Calculated properties

Task: estimate the DFT-PBEsol result for zinc aluminate spinel (at 3 GPa) (remark: without LO-TO splitting).
Answer: highest phonon wavenumber at q = 0 (without LO–TO splitting) 769 cm^-1
Experiment gives ZnAl2O4 (Fd-3m) at ambient pressure a highest zone-centre phonon of 758 cm⁻¹ (single crystal, Raman).